DFT results

With PBE+D3(BJ), we obtain for ordered W0.5Mo0.5TaS4 in P3m1 a volume of 18.1 Å³/atom.
With DFT (r2SCAN), we obtain for ZnSiN2 in R-3m a lattice constant a of 2.821 Å, a lattice constant c of 14.91 Å, a density of 5.889 g/cm³, a mean distance to the nearest neighbour of 1.986 Å, a shortest distance from Si to its first shell of neighbours of 1.915 Å and a longest distance from Si to its first shell of neighbours of 1.915 Å.
Calculations on PtSr2SO6 in C2/m with SevenNet-l3i5 (machine-learned potential) (remark: without LO-TO splitting) yield a highest zone-center phonon of 724 cm-1.
Calculations on alpha′-V2NaO5 (at 3 GPa) with PET-OMat-S (machine-learned potential) yield a volume of 12.1 Å³/atom. Experiment gives V2NaO5 (Pmmn) at ambient pressure a volume of 12.12 Å³/atom (diffraction).
With PET-OMat-S (machine-learned potential), we obtain for h-MgO (-2.4% biaxial strain in the (11-20) plane) an energy relative to the unstrained cell of 7.438 meV/atom and a mean in-plane stress, positive in tension of -4.360 GPa.
With DFT (PBEsol), we obtain for CSiO4 in C222_1 a formation energy of -1.92 eV/atom.
Calculations on LaTi2SbO6 in Cm with vdW-DF-C09 yield a density of states within about 0.2 eV of the Fermi level of 0.168 states/eV per atom.
With DFT (LDA), we obtain for Au2Sc in I4/mmm a volume of 17.1 Å³/atom.